| Compound | Symmetry | System | Theory | Computed maximum gap around the Fermi energy [eV] | Computed E_LUMO − E_HOMO [eV] | measured |
|---|---|---|---|---|---|---|
| HfSn2GeO8 | Cm | neutral Hf on the Sn site (Hf_Sn) (site 1 of 2), supercell size: 36 atoms | r2SCANh | 4.295 | 4.295 | - |
| defect chalcopyrite CdAl2S4 | I-4 | - | r2SCAN | 3.522 | 3.522 | band gap 3.82 eV (single crystal, 295 K, transmittance and reflectance) |